First-principles data

At the r2SCAN level, Cs2YbCl4 in I4/mmm, tetragonal shows an average volume per atom of 35.8 Å^3/atom. At the r2SCAN+U level, Cs5Co2O6(O3) in P1 shows an average volume per atom of 22.6 Å^3/atom. According to r2SCAN, KPtAs in P63/mmc has an average volume per atom of 26.0 Å^3/atom. According to r2SCAN, NiAs-type barium oxide has an average volume per atom of 20.5 Å^3/atom. According to r2SCAN, LiCo(CN2)2 in P-3m1, trigonal (non-spin-polarized) has an average volume per atom of 9.4 Å^3/atom. At the r2SCAN+U level, Li3Ni4O8 in P-1 shows an average volume per atom of 8.9 Å^3/atom. According to r2SCAN, LiAcSb2 in P4/nmm, tetragonal has an average volume per atom of 28.9 Å^3/atom. At the r2SCAN level, LaMo6Se8 in R-3, rhombohedral shows an average volume per atom of 21.3 Å^3/atom. According to r2SCAN+U+rVV10, MnTi2O4 in P4_1, tetragonal has an average volume per atom of 11.5 Å^3/atom. According to r2SCAN, Tm3SiN in Imma, orthorhombic has an average volume per atom of 19.4 Å^3/atom. According to r2SCAN, LaYOs4Si4 in P4/nmm, tetragonal has an average volume per atom of 17.3 Å^3/atom. According to r2SCAN, SrZn2N2 in I4_1/amd, tetragonal has an average volume per atom of 16.2 Å^3/atom. At the r2SCAN+rVV10 level, Li2FeCl4 (lithium iron(II) chloride) in Cmmm, orthorhombic shows an average volume per atom of 18.6 Å^3/atom. According to r2SCAN, U2BN in P-3m1, trigonal has an average volume per atom of 14.4 Å^3/atom. According to r2SCAN+U+rVV10, FePdOCl3 in P2_1/m, monoclinic has an average volume per atom of 19.6 Å^3/atom. According to HSE06, EuTiO3 (europium titanate) in I4/mcm, tetragonal has an average volume per atom of 11.8 Å^3/atom. Experiment gives EuTiO3 (Pm-3m) a volume of 11.91 Å³/atom (diffraction). According to r2SCAN+rVV10, Ag2HgSI2 in Cmc2_1, orthorhombic has an average volume per atom of 30.6 Å^3/atom. Measurements on it find a volume of 30.60 Å³/atom (diffraction). According to PBE, Be3BN3 in P6_3cm, hexagonal has an average volume per atom of 7.1 Å^3/atom. At the r2SCAN+U level, Cr3(BO3)2 in P2/m, monoclinic shows an average volume per atom of 12.2 Å^3/atom. At the r2SCAN level, Sr2TlBi5 in I4/mmm, tetragonal shows an average volume per atom of 34.4 Å^3/atom. At the r2SCAN+U level, CrVCl4 in P2/m shows an average volume per atom of 21.9 Å^3/atom. At the r2SCAN level, W2IrB6 in C2/m, monoclinic (non-spin-polarized) shows an average volume per atom of 9.4 Å^3/atom. At the r2SCAN level, Ni2ZnSb in Fm-3m, cubic shows an average volume per atom of 13.6 Å^3/atom. According to r2SCAN, NiIr5Si4 in P3m1, trigonal has an average volume per atom of 13.8 Å^3/atom. According to r2SCAN, Gd2CoGa3 in P6/mmm, hexagonal has an average volume per atom of 19.9 Å^3/atom. At the r2SCAN+U level, clinopyroxene NaGe2VO6 shows an average volume per atom of 11.6 Å^3/atom. Experiment gives NaGe2VO6 (C2/c) a volume of 11.60 Å³/atom (diffraction). According to r2SCAN, Re3Pt in P6_3/mmc, hexagonal has an average volume per atom of 14.7 Å^3/atom. According to PBE, CsIF4 in I4/mcm, tetragonal has an average volume per atom of 25.6 Å^3/atom. At the r2SCAN level, Cs2ScGaF6 in Pm, monoclinic shows an average volume per atom of 20.7 Å^3/atom. According to PBE, Ba3Mn(CN)3 in P6_3/m, hexagonal has an average volume per atom of 21.2 Å^3/atom. According to r2SCAN, Zr5Sb3As in P6_3/mcm, hexagonal has an average volume per atom of 21.3 Å^3/atom. At the r2SCAN+D4 level, IF3 in Pnma shows an average volume per atom of 17.8 Å^3/atom.